DFT results

Zn2TiO4 (space group P-3m1) by MACE-MPA-0 (machine-learned potential) (remark: without LO-TO splitting) => highest phonon wavenumber at q = 0 (without LO–TO splitting) 724 cm^-1; vs experiment: Zn2TiO4 (alloy, Fd-3m): highest zone-centre phonon = 721 cm⁻¹ (295 K, polarized Raman)
Ca₂Hf₃O₈ (space group C2/m, monoclinic), +2.25% shear strain between [100] and [010] by HSE => theoretical direct band gap 5.986 eV
HfZn3 (space group Pm-3m) by HSEsol => mean density of states in a window of roughly ±0.2 eV centred on E_F 0.503 states/eV per atom, mean Fermi velocity ⟨v_F⟩ 5.885 10⁵ m/s
Pd₂In₃ (space group P3̄m1, trigonal), +2.4% uniaxial strain along [0001] by TM => mean density of states in a window of roughly ±0.2 eV centred on E_F 0.284 states/eV per atom, tension-positive uniaxial stress 3.403 GPa
InGa₂Al₃As₄BiSb (space group Cm, monoclinic) by r2SCAN0 => excess enthalpy over a mechanical mixture of Cm InGa₂Al₃As₄Sb₂ and Cm InGa₂Al₃As₄Bi₂ 0.921 meV/atom
InGa6P7 (space group Imm2), +2.4% biaxial strain in the (001) plane by GGA-PBEsol (remark: doubtful) => ε_s 13.5
C₂ClNO (space group P1̄, triclinic), at 3 GPa by SCAN+rVV10 => volume per atom 13.8 Å³ per atom
Co₃Si (space group P6₃/mmc, hexagonal), +2% biaxial strain in the (10-10) plane by LDA => volume per atom 10.1 Å³ per atom